DFT results

When Sr6CaZr(BO3)6 (R-3, #148) is calculated with r2SCAN meta-GGA, the B0 is 66 GPa.

When hydrogen at an interstitial site (H_i) in ordered AgInSe1.5S0.5 (C2, #5) is calculated with a hydrogen-like model (on r²SCAN+rVV10's band mass) (remark: a hydrogen-like estimate), the donor level below the CBM (HSE06) is 0.01 eV and the HSE06 trap depth of the deepest defect level, relative to the nearest band edge is 0.01 eV.

We ran r2SCAN meta-GGA on the (0 0 1) facet of Y4ZrN5 (I4/m, #87) and found that its surface formation energy is 1.18 J m⁻².

We ran r²SCAN+rVV10 on Hg8Cd15PdSe16S8 (P1, #1) and found that its shear modulus μ is 13 GPa and its Young's modulus is 37 GPa.

We ran r2SCAN meta-GGA on the (1 3 -1) facet of VNi4Ge (C2/m, #12) and found that its surface formation energy is 2.00 J m⁻².

When Sc3BiO (Pm-3m, #221) is calculated with r²SCANh, the calculated density is 6.51 g/cc and the formation energy with respect to competing phases is 290 meV/atom.

When the (110) surface of Na2UTiO6 (P21/c) is calculated with r2SCAN meta-GGA, the surface formation energy is 0.82 J m⁻².

When Li2Sr2Nb3O10 (I4/mmm, #139) is calculated with r2SCAN meta-GGA, the volume per atom is 12.2 Å³/atom.

When Cs2SmF5 (Pnma, #62) is calculated with r2SCAN meta-GGA, the hole polaron level above the VBM is 4.61 eV, the hole self-trapping energy is 1.76 eV and the hole polaron migration barrier is 0.336 eV.

When VMoAs2 (Pmc21) is calculated with r2SCAN meta-GGA, the volume per atom is 16.0 Å³/atom.

We ran r²SCAN+rVV10 on Zr2TcIn (P4/mmm, #123) and found that its elongation of the crystal's equilibrium form is 1, its Wulff shape flatness is 1.23, its Wulff area ratio A_{hkl}/A_total for the dominant form is 23 %, its average surface energy of the equilibrium crystal shape is 1.97 J m⁻², its formation energy ΔEf for a 5 nm crystallite is -0.162 eV per atom and its Wulff crystal sphericity is 0.95.

When arsenopyrite-type FeAsSe is calculated with r2SCAN meta-GGA, the volume per atom is 15.7 Å³/atom.

We ran r2SCAN meta-GGA on chalcopyrite silver gallium diselenide and found that its E_f is -0.54 eV per atom. When it is measured, the formation enthalpy is -239.4 kJ/mol (298 K, EMF).

When NbNi2Ir (Pmmn, #59) is calculated with r2SCAN meta-GGA, the volume per atom is 13.1 Å³/atom.

When the (0 0 1) facet of ScPd5P (P4/mmm, #123) is calculated with r2SCAN meta-GGA, the work function φ is 5.28 eV.

We ran r²SCAN+U with independent particles and r²SCAN+U's gap, at 589 nm on Ba8Cr7SbF40 (P1) (gap: own, wavelength: 589, thickness: 500) and found that its refractive index at 589 nm (for photon energies below the direct gap) is 1.66 and its birefringence at 589 nm (if below the direct band gap) is 0.025.

We ran r²SCAN+rVV10 on AgSb2Te4 (R-3m, #166) and found that its shear modulus μ is 16 GPa and its Young's modulus is 41 GPa.

We ran r2SCAN meta-GGA on Fe6CoGe (P4/mmm) and found that its E_f is -0.07 eV per atom.

We ran r2SCAN meta-GGA on Ag8Al8OS15 (C2, #5) (no spin) and found that its volume per atom is 20.9 Å³/atom.

We ran r²SCAN+rVV10 on BiSb3Te6 (Cm) and found that its B0 is 30 GPa. In experiments on BiSb3Te6 (alloy, R-3m), the bulk modulus is 39 GPa (ultrasonic pulse-echo).

We ran r2SCAN meta-GGA on CaLaBi (I4/mmm, #139) and found that its total magnetic moment per atom is 0.00 μB per atom.

We ran r²SCAN+rVV10 on Pb4MnSn11Te16 (Cm, #8) and found that its maximum magnetic moment on an individual atom is 4.51 μB, its saturation magnetisation μ_0M_s is 0.00 T and its energy by which FM order is favored over the best competing order is -5 meV per magnetic atom.

When PrAlTeO6 (P-31c, #163) is calculated with HSE06 with spin-orbit coupling where it matters, at 300 K (remark: without spin-orbit coupling), the density of states effective mass for electrons mde with the HSE06 hybrid functional is 0.54 m_e.

We ran r2SCAN meta-GGA on Pr3Cu4Sn4 (Immm, #71) and found that its shear modulus μ is 52 GPa and its Young's modulus is 129 GPa.